Calculated properties

## hexagonal ordered Hf₀.₅Zr₀.₅ (P-6m2), -4.5% biaxial strain parallel to (0001), zero out-of-plane strain
DFT (PBEsol) results
lowest ω_opt(Γ) (< 0 if imaginary): 65.70 cm-1

## orthorhombic AlBN₂ (Amm2), P = 4 GPa
vdW-DF-cx results
cell volume per atom: 9.5 Å³/atom

## monoclinic AlOCl (P2/c), fixed FeOCl cell
SCAN results
electron effective mass: 0.40 m₀

## rhombohedral Al₅PAs₃Sb (R3m)
SevenNet-l3i5 (machine-learned potential) results
compression modulus: 62 GPa

## hexagonal GaN, P = 6 GPa
DFT-LDA results
calculated bandgap: 2.17 eV
experiment: GaN (wurtzite, P63mc) at ambient pressure: band gap = 3.4 eV (at Γ)

## rhombohedral TiW₃ZrC₅ (R3m)
DFT (PBEsol) results
a: 3.114 Å
cell length c: 37.99 Å
crystal density: 11.72 g/cm^3
mean nearest-neighbor separation: 2.177 Å
shortest Zr–neighbor distance in the first coordination shell: 2.271 Å
maximum first-shell Zr–neighbour separation r_max: 2.308 Å

## monoclinic Ga₂InN₃ (Cm), +2% equibiaxial strain in (100)
DFT (PBE) results
maximum first-shell Ga–neighbour separation r_max: 2.072 Å
out-of-plane strain normal to (100): -0.961 %

## MgNi3V4O12 (C2/m)
PBE+U results
a: 10.39 Å
unit cell dimension b: 7.404 Å
cell length c: 7.382 Å
β (conventional cell): 134.6 deg

## L11 CuNi, -1.6% [1-100] uniaxial strain
DFT (PBEsol) results
mean Fermi velocity ⟨v_F⟩: 3.530 10⁵ m/s
ΔE vs. the undeformed cell: 2.224 meV per atom
uniaxial normal stress (compression negative): -3.887 GPa

## nickeline (NiAs) (P63/mmc), -2.4% biaxial strain in the (0001) plane, other dimensions held
SevenNet-0 (machine-learned potential) results
remark: without LO-TO splitting
ω_max(Γ): 210 cm-1

## rhombohedral NiRh (R-3m)
revTPSS results
cell volume per atom: 12.2 Å³/atom

## trigonal Al₁₀WNb (P312), +3% equibiaxial strain in (0001)
DFT (PBE) results
average DOS within approximately ±0.4 eV of the Fermi level: 0.322 states/eV per atom
ΔE vs. the undeformed cell: 19.42 meV per atom
half-trace of the in-plane stress tensor (compression negative): 6.091 GPa

## rhombohedral AlGa₄InP₆ (R3), -2% equibiaxial strain in (0001)
DFT (PBEsol) results
remark: without LO-TO splitting
ω_max(Γ): 457 cm-1

## rhombohedral ordered Mg₀.₅Zn₀.₅O (R-3m)
DFT (PBEsol) results
harmonic mean of the directional hole effective masses: 1.169 m₀

## tetragonal ordered Sn₀.₂Si₀.₈C (I-4), P = 6 GPa
DFT (PBEsol) results
relative change in volume ΔV/V_0: -2.767 %

## CuFePCl (Pmm2)
PBE+D3(BJ) results
a: 3.438 Å
unit cell dimension b: 3.865 Å
cell length c: 5.304 Å
crystal density: 4.377 g/cm^3
mean nearest-neighbor separation: 2.295 Å

## orthorhombic Sn₃Zr₂O₁₀ (Cmmm)
MACE-MPA-0 (machine-learned potential) results
shear modulus (VRH average): 84.28 GPa
Young's modulus (Voigt–Reuss–Hill average): 218.7 GPa

## HfZr2SnS8 (C2/m)
SCAN results
remark: doubtful: the gap is so narrow that the bands may be crossed or inverted
calculated bandgap: 0.11 eV

## rutile FeF2 (P42/mnm), on the lattice of MnF2
DFT (PBEsol) results
Fe-site bond length averaged over the 6 nearest neighbours: 2.120 Å

## rhombohedral Li₉P₂N (R-3m)
DFT (PBEsol) results
static dielectric constant ε_0: 11.1

## TaZrSi2 (Pmc21)
MACE-MPA-0 (machine-learned potential) results
remark: without LO-TO splitting
ω_max(Γ): 402 cm-1

## anatase HfO2 (I41/amd), at 9 GPa
DFT (PBEsol) results
cell volume per atom: 13.3 Å³/atom
experiment: HfO2 (P21/c) at ambient pressure: volume = 11.53 Å³/atom (diffraction)

## rhombohedral ordered Sn₀.₆Ge₀.₃Si₀.₁ (R3m), -0.8% equibiaxial strain in (0001)
PBE+SOC results
average DOS within approximately ±0.2 eV of the Fermi level: 0.129 states/eV per atom

## trigonal WTaN₂ (P3m1)
PET-OMAD-S (machine-learned potential) results
heat of formation: -0.52 eV atom⁻¹

## CdGeCl₆, two-dimensional structure, fixed CdSiCl₆ cell
DFT (PBE) results
E_vac − E_VBM: 7.73 eV

## rock-salt AgCl (Fm-3m), +1.6% biaxial strain in the (111) plane
GFN1-xTB (tight binding) results
cell volume per atom: 21.7 Å³/atom
experiment: unstrained AgCl (Fm-3m): volume = 21.33 Å³/atom (diffraction)

## rhombohedral TiSiC₂ (R3m), +0.8% [11-20] uniaxial strain
DFT (PBEsol) results
harmonic mean of the directional hole effective masses: 1.356 m₀
ΔE vs. the undeformed cell: 0.663 meV per atom
uniaxial normal stress (compression negative): 2.283 GPa

## hexagonal Nb₂TaP₃ (P-6m2)
PET-OMAD-S (machine-learned potential) results
single-crystal elastic constant C44: 176.5 GPa

## PdSnSb2 (R3m)
PET-OMat-S (machine-learned potential) results
cell volume per atom: 31.5 Å³/atom

## rhombohedral TiHfPb₂O₆ (R3m)
WC results
harmonic mean of the directional hole effective masses: 0.521 m₀

## Sn2Ge2SSe3 (Pm), at 1 GPa
rev-vdW-DF2 results
cell volume per atom: 24.1 Å³/atom

## trigonal ordered Ge₀.₅Si₀.₅C (P3m1)
DFT (PBE) results
cell volume per atom: 11.4 Å³/atom